First-principles data

crystal	space group	case	method	result	experiment
Bi₂Sb₄Se₆Te₃	-	isolated sheet, biaxially strained in plane by +1.2%	HSE06@PBE	EA 4.77 eV	-
PdCs₂F₆	Fm3̄m	+1% uniaxial deformation along [111]	WC	direction-averaged hole mass m_h (harmonic mean) 4.222 m0; strain-induced change in total energy 0.152 meV atom⁻¹; tension-positive uniaxial stress 0.228 GPa	-
BaSrTi₂O₆ (BST50)	Fm3̄m	-	rigid-ion Morse (force field)	average volume per atom 12.5 Å³ per atom	-
Sn₂NiAg₅	Pm	-	DFT (PBEsol)	density of states within about 0.2 eV of the Fermi energy 0.372 states/eV per atom	-
AlGa₂PAs₂	I4̄m2	-	DFT (PBE)	average volume per atom 22.7 Å³ per atom	-
VYAs₂	P4/mmm	-1.5% isotropic strain within the (001) plane	DFT (PBEsol)	average volume per atom 19.7 Å³ per atom	-
Al₂ScB₅As₈	Cm	-	SCAN	calculated energy gap 0.43 eV	-
AlGaO₃	R32	-	GW (G₀W₀@PBE)	calculated energy gap 5.90 eV	AlGaO3 (alloy, R-3c): band gap 6.45 eV (film, XPS energy-loss onset)
BiLa₄Sb₃	Pm3̄m	-	r2SCAN meta-GGA	lattice constant a 6.586 Å; density ρ 6.568 g/cm^3; average distance from each atom to its closest neighbor 3.293 Å; minimum distance from Bi to its nearest neighbors 3.293 Å; maximum distance from Bi to its first-shell neighbors 3.293 Å	-
Ag5PS4I2	Amm2	+2% biaxial strain in the (001) plane, other dimensions held	r2SCAN+D3(BJ)	strain-induced change in total energy 6.211 meV atom⁻¹; average in-plane stress (tensile positive) 2.013 GPa	-
SnAlCu₃Ag₃	Pm	ε_biax = +3.6% in the (001) plane, all other strains zero	PBE+D3(BJ)	density of states within about 0.2 eV of the Fermi energy 0.287 states/eV per atom	-
VTiO₄	-	isolated sheet, in-plane uniaxial ε = +0.75%, ⊥ shortest lattice translation	WC	calculated energy gap 0.00 eV	-
Sb₂Se₃ (antimony selenide)	-	isolated sheet	HSE06@PBE	calculated minimum direct energy gap 1.305 eV	-
SiSn	Pm3̄m	-	rSCAN	mean Fermi speed 14.38 10⁵ m/s	-
HfSiO₄ (hafnium silicate)	Pmma	-	r2SCAN meta-GGA	density ρ 3.315 g/cm^3; average distance from each atom to its closest neighbor 1.714 Å; lattice constant a 5.536 Å; unit-cell parameter b 5.893 Å; c-axis lattice parameter 8.311 Å; average distance from the Hf site to its 4 nearest neighbors 1.920 Å	HfSiO4 (hafnon, zircon type, I41/amd): density 7 g/cm³
MoS₂ (molybdenum disulfide)	-	isolated sheet, using the MoSe₂ cell parameters	HSE06 hybrid DFT	ionization energy 6.12 eV	-
alpha-LiAlO2	R-3m	at 3 GPa	HSE06@PBE	calculated energy gap 8.23 eV	-
AlFeCrSb	P2₁	+1% uniaxial deformation along [001]	DFT (PBE)	largest local spin magnetic moment μ_spin 2.145 μB; strain-induced change in total energy 0.684 meV atom⁻¹; tension-positive uniaxial stress 1.407 GPa	-
Mo3VS7Se	P3m1	-1% biaxial strain in the (0001) plane	DFT-LDA	density of states within about 0.4 eV of the Fermi energy 0.226 states/eV per atom; largest local spin magnetic moment μ_spin 0.003 μB	-
HgNa₄Sb₂	R3̄m	-	PBE0	calculated energy gap 1.91 eV	-
NiZrSi₂	Pmn2₁	-	MACE-MPA-0 (machine-learned potential)	average volume per atom 14.3 Å³ per atom	-
Rb12IClBr10	C2/m	-	r2SCAN meta-GGA	lattice constant a 18.55 Å; unit-cell parameter b 8.285 Å; c-axis lattice parameter 11.69 Å; density ρ 3.871 g/cm^3; average distance from each atom to its closest neighbor 3.533 Å; lattice angle β of the conventional cell 108.4 degrees	-
Al₂Ga₃In₃Sb₈	P3m1	-	r2SCAN meta-GGA	calculated energy gap 0.00 eV	-
TiPb₂SiO₆	Fm3̄m	-	MACE-MPA-0 (machine-learned potential)	bulk modulus B 187 GPa	-